DFT results

Task: estimate the AM05 result for bcc Ba.
Answer: B0 9 GPa
When it is measured, the bulk modulus is 9.6 GPa (bcc).

Task: estimate the RPBE result for cubic Mg2Ge.
Answer: static εr 25.5
Experiment gives it a static permittivity of 21.7.

Task: estimate the HSE06+D3 result for LaCoGe3 [I4mm].
Answer: spin magnetic moment μS on the cobalt atom 0.00 μB

Q: What does r²SCAN0 give for 211 MAX phase Nb2AlC?
A: The elastic modulus C33 is 332 GPa, the elastic modulus C44 is 153 GPa and the elastic modulus C66 is 86.4 GPa.

Task: estimate the DFT-PBE result for Y3Ga5O12 [Ia-3d].
Answer: formation energy from the elements -2.52 eV per atom

Q: What does B3LYP give for beta-CdTeO3?
A: The formation energy from the elements is -1.13 eV per atom.
When CdTeO3 (amorphous) is measured, the formation enthalpy is -618 kJ/mol, or -1.28 eV/atom.

Q: What does optB88-vdW give for HfPtSn [F-43m]?
A: The formation energy from the elements is -0.96 eV per atom.

Q: What does revTPSS give for L10 TiRh?
A: The formation energy from the elements is -0.73 eV per atom.
In experiments on TiRh (phase not stated), the formation enthalpy is -143 kJ/mol (calorimetry at 1400 K, high-temperature mixing calorimetry).

Task: estimate the optB86b-vdW result for rhombohedral Sb2Te3.
Answer: G_iso 22.1 GPa, E (polycrystalline average) 54.7 GPa, isotropic Poisson's ratio 0.239, elastic modulus C11 75.5 GPa, elastic modulus C12 18.4 GPa and elastic modulus C13 23.9 GPa
Experiment gives it a shear modulus of 18 GPa (polycrystal, 300 K, resonant ultrasound) and a Young's modulus of 45 GPa (polycrystal, 300 K, resonant ultrasound).

Task: estimate the DFT-r2SCAN result for GdAl2 [Fd-3m].
Answer: elastic modulus C33 177 GPa, elastic modulus C44 66.4 GPa and elastic modulus C66 66.4 GPa
Measurements on it find a C44 of 64.61 GPa (4 K, measured elastic constants).

Task: estimate the DFT-HSE06 result for α-Mg3Bi2 [P-3m1].
Answer: elastic modulus C33 75.3 GPa, elastic modulus C44 13.0 GPa and elastic modulus C66 16.4 GPa

Q: What does PBE0 give for δ-Ni2Si?
A: The formation energy from the elements is -0.58 eV per atom.
When Ni2Si (Pnma) is measured, the formation enthalpy is -0.486 eV/atom (thermochemical value of Oelsen and Samson-Himmelstjerna).

Q: What does G₀W₀@HSE06 give for beta-NaFeO2-type LiGaSe2 (geometry: r2SCAN)?
A: The computed smallest direct band-gap energy Eg,dir is 3.96 eV.
In experiments on LiGaSe2 (Pna21), the band gap is 3.57 eV.

Task: estimate the MS2 result for LaB4 [P4/mbm].
Answer: volume per atom 11.0 Å^3/atom
Experiment gives LaB4 (P4/mbm) a volume of 11.21 Å³/atom (diffraction).

Q: What does SCAN give for monoclinic Cu2GeS3?
A: The volume per atom is 18.2 Å^3/atom.

Task: estimate the HSE06+D3 result for orthorhombic GdScO3.
Answer: computed Eg 6.26 eV

Q: What does revPBE give for Be3Al2Si6O18 [P6/mcc]?
A: The a is 9.356 angstrom and the lattice parameter c is 9.314 angstrom.
Measurements on Be3Al2Si6O18 (P6/mcc) find a = 9.21, c = 9.17 Å (beryl, emerald variety).

Q: What does HSEsol give for LiI [Fm-3m]?
A: The static εr is 15.8.
Measurements on it find a static permittivity of 16.85.

Q: What does MS2 give for MnWO4 [P2/c]?
A: The spin magnetic moment μS on the manganese atom is 4.02 μB.
In the lab, it shows an ordered moment of 4.42 μB (for Mn).

Task: estimate the r²SCAN+U, with HSE06's ε∞ result for ErFeO3 [Pnma].
Answer: static εr 23.5

Q: What does LAK give for orthorhombic K3SbS4?
A: The a is 10.693 angstrom, the b is 11.388 angstrom and the lattice parameter c is 7.697 angstrom.
When K3SbS4 (Cmc21) is measured, a = 10.712, b = 11.289, c = 7.705 Å (diffraction, on the paper's own axes).

Q: What does vdW-DF2 give for YFe3 [R-3m]?
A: The formation energy from the elements is -0.13 eV per atom.

Task: estimate the PBE0 result for Na2Ti3O7 [P21/m].
Answer: computed smallest direct band-gap energy Eg,dir 5.67 eV
In the lab, it shows an optical gap of 3.7 eV (pristine, undoped, UV-vis diffuse reflectance).

Q: What does PBE+D3 give for Li2BeF4 [R-3]?
A: The formation energy from the elements is -3.12 eV per atom.
Experimentally, it has a formation enthalpy of -2255.2 kJ/mol.